* LaHS2 [P21/m], -2% [100] uniaxial strain: HISS calculated minimum direct energy gap 3.763 eV, energy relative to the unstrained structure 1.842 meV atom⁻¹, σ (uniaxial, tension positive) -1.303 GPa
* ordered GaP0.2As0.8 [I-4m2]: r²SCAN+D3(BJ) calculated minimum direct energy gap 1.295 eV [experiment: GaP0.2As0.8 (alloy, F-43m): band gap 1.62 eV (300 K)]
* BiBr3 [C2/m]: HSE06 calculated minimum direct energy gap 3.451 eV
* BaCaMgTe3 [Cmcm], ε_biax = -3% in the (100) plane: HSE06 calculated minimum direct energy gap 2.162 eV
* Y2CN2O2 [P63/mmc]: HSE06 calculated minimum direct energy gap 5.126 eV
* ordered In0.5Al0.5N [Pmc21], ε_biax = -2.4% in the (010) plane: HSE06 calculated minimum direct energy gap 2.602 eV [experiment: In0.5Al0.5N (alloy, wurtzite, P63mc): optical gap 2.56 eV (film, sputtered on sapphire, degenerate n-type 10^20-10^21 cm-3, Burstein-Moss shifted)]
* Li2GeI4 [C2/m], keeping the Li2SnI4 lattice: HSE06 calculated minimum direct energy gap 3.354 eV
* KYSTe [R3m]: HISS calculated minimum direct energy gap 3.311 eV
* Sr4MgTe5 [I4/mmm]: PBEsol calculated minimum direct energy gap 1.423 eV
* Ba2ScBiO6 [R-3]: DD-RSH-CAM calculated minimum direct energy gap 4.685 eV
* Hg2SnSiP4 [I-4]: N12 calculated minimum direct energy gap 0.780 eV
* AuGaSe2 [P42/m], ε_biax = +2% in the (110) plane: TPSS calculated minimum direct energy gap 2.846 eV
* Zn3SSe2 [Cmc21]: PBEsol calculated minimum direct energy gap 1.560 eV
* lithium metaaluminate (LiAlO2) [P3m1]: PBEsol calculated minimum direct energy gap 5.708 eV
* Ti2N2S [I4/mmm], keeping the Hf2N2S lattice: HSE06 calculated minimum direct energy gap 0.990 eV
* LiNbIrGa [F-43m]: BEEF-vdW calculated minimum direct energy gap 1.126 eV
* Na3TeO3F3 [R3]: mBJ calculated minimum direct energy gap 5.300 eV
* LiSrP [P-6m2], ε_biax = +1.2% in the (11-20) plane: r2SCAN calculated minimum direct energy gap 1.503 eV
* K2S [Fm-3m]: PBEsol calculated minimum direct energy gap 2.611 eV
* magnesium telluride (MgTe) [R3m]: HSE06 calculated minimum direct energy gap 3.260 eV [experiment: MgTe (F-43m): band gap 3.5 eV (quoted in the Experimental column of Table 1)]
* InAl2N3 [Cc], keeping the GaAl2N3 lattice: r2SCAN calculated minimum direct energy gap 3.140 eV
* Se5S3 [P1], pressure: 8 GPa: HSE06+D3 calculated minimum direct energy gap 1.779 eV
* ordered Ba0.75Ca0.25Se [P4/mmm]: TASK calculated minimum direct energy gap 3.389 eV
* Al4PBiSb2 [P-4m2]: r²SCAN0 calculated minimum direct energy gap 1.906 eV